Computed values

TiV2Si6 in No. 21
functional: r2SCAN
heat of formation: -0.48 eV atom⁻¹

MnMoO4 in No. 88
functional: HSE06
heat of formation: -1.97 eV atom⁻¹
experiment: MnMoO4 (C2/m): formation enthalpy = -290.7 kcal/mol (298 K)

KAg2P3 in No. 15
functional: r2SCAN+rVV10
heat of formation: -0.18 eV atom⁻¹

K6HgCl8 in No. 225
functional: r2SCAN+rVV10
heat of formation: -2.00 eV atom⁻¹

K2BaS2 in P-3m1
functional: r2SCAN
heat of formation: -1.68 eV atom⁻¹

MgTi3C in No. 221
functional: r2SCAN
heat of formation: -0.39 eV atom⁻¹

LiMgPtSn in No. 216
functional: PBE
heat of formation: -0.66 eV atom⁻¹

VCl2·2H2O in No. 12
functional: PBE
heat of formation: -1.10 eV atom⁻¹

BiHg3Te4Br in No. 186
functional: r2SCAN+D4
heat of formation: -0.26 eV atom⁻¹

Sr2CrRuO6 in No. 124
functional: r2SCAN+U
heat of formation: -2.44 eV atom⁻¹

K5Na3Pt4As8 in No. 38
functional: r2SCAN+rVV10
heat of formation: -0.56 eV atom⁻¹

LiH in No. 216
functional: PBE
heat of formation: -0.37 eV atom⁻¹
experiment: LiH (fcc, Fm-3m): formation enthalpy = -90.5 kJ/mol

Y2NiFeO6 in P21/c
functional: r2SCAN
heat of formation: -2.66 eV atom⁻¹

YCdSbTe in No. 156
functional: PBE
heat of formation: -0.78 eV atom⁻¹

Th2BiTe in No. 225
functional: r2SCAN
heat of formation: -0.97 eV atom⁻¹

Cs2NiAs2 in No. 12
functional: r2SCAN
heat of formation: -0.50 eV atom⁻¹

Zr4PtSi2 in No. 65
functional: r2SCAN
heat of formation: -0.77 eV atom⁻¹

LiBePS4 in I-4
functional: PBE
heat of formation: -0.73 eV atom⁻¹

Cs2Li3GaS4 in No. 21
functional: PBE
heat of formation: -1.26 eV atom⁻¹

Rb2MnTe2 in Ibam
functional: r2SCAN+rVV10
heat of formation: -1.08 eV atom⁻¹

LaFeO3 in No. 140
functional: r2SCAN+U
heat of formation: -2.83 eV atom⁻¹
experiment: LaFeO3 (Pnma): formation enthalpy = -1351 kJ/mol (compiled experimental thermochemistry)

LaCu3Te3 in No. 148
functional: r2SCAN
heat of formation: -0.67 eV atom⁻¹

delafossite CuTaN2 in No. 166
functional: r2SCAN
heat of formation: -0.70 eV atom⁻¹

PbTi2O6 in No. 162
functional: HSEsol
heat of formation: -2.45 eV atom⁻¹